DFT results

MnFePtCo [Imm2, orthorhombic] (uniaxial [100] strain of -2.4%) was studied in PBEsol, where its cell volume per atom equals 12 Å³/atom.
Within rev-vdW-DF2, WNbRe2Te8 [Imm2, orthorhombic] is found to have an E_form of 0.0 eV/atom.
As measured, unstrained CdS (F-43m) has a band gap of 2.5 eV. Within PBE0, zinc-blende CdS [F-43m] (+1% uniaxial strain along [110]) is found to have a computed energy band gap of 2.6 eV.
Within HSE06+D3(BJ), C4H6O2Se2 [P-1, triclinic] (constrained to the C4H6O2S2 lattice) is found to have a computed direct band gap of 2.748 eV.
BaFeCoO6 [P312, trigonal] (at 1.5 GPa) was studied in CHGNet 0.3.0 (machine-learned potential), where its elastic constant C44 equals 25.80 GPa, its VRH Poisson's ratio equals 0.390, its longitudinal acoustic velocity (polycrystalline average) equals 4.839 km/s, its transverse sound velocity vt of the polycrystalline aggregate equals 2.059 km/s and its Debye temperature derived from elastic moduli equals 289.9 K.
HfFeSb [P6_3mc, hexagonal] was studied in HSE06 (remark: doubtful: it includes the strain energy of another functional's geometry), where its E_form equals -0.3 eV/atom.
In5GaP2As4 [P4mm] was studied in MS0, where its electronic density of states near the Fermi level (within about 0.4 eV) equals 0.464 states/eV per atom.
NaLiB2C2 [P-6m2, hexagonal] (uniaxial [0001] strain of +3%) was studied in HSE06@PBE, where its computed direct band gap equals 1.684 eV.
Within MACE-MPA-0 (machine-learned potential), Mo4Ag3 [Fmmm, orthorhombic] (remark: without LO-TO splitting) is found to have a top zone-centre optical mode of 164 1/cm.
V2AgO6 [P-1] was studied in PBEsol, where its net magnetization equals 0.1 μB per atom.
Within LDA, Rb2MoOCl5 [I4mm, tetragonal] (under biaxial strain of +1% in the (110) plane) (remark: doubtful: the gap is so narrow that the bands may be inverted) is found to have a me* of 1.65 m0.
Ce2FeRuSi2 [P-4m2] was studied in MACE-MPA-0 (machine-learned potential), where its elastic constant C44 equals 9.26 GPa and its VRH Poisson's ratio equals 0.298.
W2Si3Ge [Amm2] (-1.2% uniaxial strain along [100]) was studied in PET-OMAD-S (machine-learned potential), where its total energy per atom referenced to zero strain equals 2.588 meV per atom and its uniaxial stress (tension positive) equals -5.077 GPa.
HfZr2S3Se3 [R3] (-1.5% uniaxial strain along [11-20]) was studied in r2SCAN+D3(BJ) (remark: doubtful), where its me* equals 0.56 m0.
V2MoFe [Fm-3m, cubic] was studied in MACE-MPA-0 (machine-learned potential), where its bulk modulus B0 equals 273 GPa.
Within r2SCAN-L, CrPd3Au [C2/c, monoclinic] (FM) is found to have a net magnetization of 0.7 μB per atom.
KBaAs [F-43m, cubic] was studied in PET-MAD-S 1.6+D3(BJ) (machine-learned potential), where its Hill shear modulus equals 10.91 GPa, its Hill Young's modulus EH equals 28.47 GPa, its elastic constant C11 equals 46.33 GPa, its elastic constant C12 equals 13.17 GPa, its elastic constant C44 equals 8.20 GPa and its VRH Poisson's ratio equals 0.304.
Within r²SCAN, LaAg2Ga2 [I4/mmm, tetragonal] is found to have an electronic density of states near the Fermi level (within about 0.2 eV) of 0.497 states/eV per atom.
Within r2SCAN0, In2Al4AsPSb4 [Cm, monoclinic] is found to have a computed energy band gap of 1.2 eV.
PtAgCu2 [P2/m, monoclinic] was studied in EAM (force field), where its frequency of the lowest Γ-point optical mode (negative values denote imaginary frequencies) equals 64.72 1/cm.
Within PBEsol, Al5P2As2Sb [C2, monoclinic] is found to have an E_form of -0.4 eV/atom.
Within PBEsol, Zr3AlN [Cmcm, orthorhombic] is found to have an electronic density of states near the Fermi level (within about 0.2 eV) of 0.626 states/eV per atom.
CrFe2Rh [I4/mmm, tetragonal] was studied in r²SCAN (remark: doubtful), where its frequency of the lowest Γ-point optical mode (negative values denote imaginary frequencies) equals 148.6 1/cm.
CaScIrPt [Amm2] (on the lattice of CaLaIrPt) was studied in TM, where its electronic density of states near the Fermi level (within about 0.2 eV) equals 0.592 states/eV per atom and its mean Fermi speed equals 2.052 10⁵ m/s.